Computed values

When Te (tellurium) (space group Pm-3m, No. 221) is calculated with RPBE+D3, the volume per atom is 31.8 Å^3/atom. Measurements on Te (P3221) find a volume of 33.77 Å³/atom (diffraction).